PbHgS2 [P3m1, #156] / HSE12 / V/N: 30 Å³ per atom
LiInS2 [P-3m1, #164] / SevenNet-0 (machine-learned potential) / V/N: 19 Å³ per atom; vs experiment: LiInS2 (Pna21): volume = 22.43 Å³/atom (diffraction)
Ba3CaAu [Pm-3m] / rSCAN / electronic density of states near the Fermi level (within about 0.2 eV): 0.968 states/eV per atom
YTiSi [P4/nmm, #129] / LDA / V/N: 19 Å³ per atom
Mg3MoP4 [Pmn21, #31], uniaxial strain ε = +0.5% along [100] / HSE06 / frequency of the lowest Γ-point optical mode (negative values denote imaginary frequencies): 59.52 cm^-1
A15 Nb3Au, +3% (111) biaxial strain / LDA / calculated bandgap energy: 0.0 eV; vs experiment: unstrained Nb3Au (Pm-3n): band gap = 0 eV (a metal, no gap)
ordered PbGe0.5Si3.5 [R3m, #160] / HSE06 (remark: doubtful: it includes the strain energy of another functional's geometry) / ΔH_f: 0.3 eV per atom
Y2Sc2Ge2N [I4/mmm] / r²SCAN / calculated bandgap energy: 0.0 eV
delafossite YCuO2 [R-3m, #166], +2% (11-20) biaxial strain / HSE06 / calculated bandgap energy: 3.9 eV; vs experiment: unstrained YCuO2 (phase not stated): optical gap = 3.5 eV
CsLuScF7 [Amm2] / rSCAN (remark: doubtful: it includes the strain energy of another functional's geometry) / ΔH_f: -4.1 eV per atom
Ni2Ga2Al [P-3m1, #164], +1% (0001) biaxial strain / PET-OMAD-S (machine-learned potential) / frequency of the lowest Γ-point optical mode (negative values denote imaginary frequencies): 134.6 cm^-1
Sr2CdO3 [Imm2, #44], +0.8% (001) biaxial strain / PBEsol / a-axis lattice constant: 3.584 angstrom / unit-cell parameter b: 14.84 angstrom / c-axis lattice parameter: 3.535 angstrom / crystal density: 5.927 g/cm^3 / avg. NN distance r_NN: 2.376 angstrom / min. Cd–1NN distance: 2.374 angstrom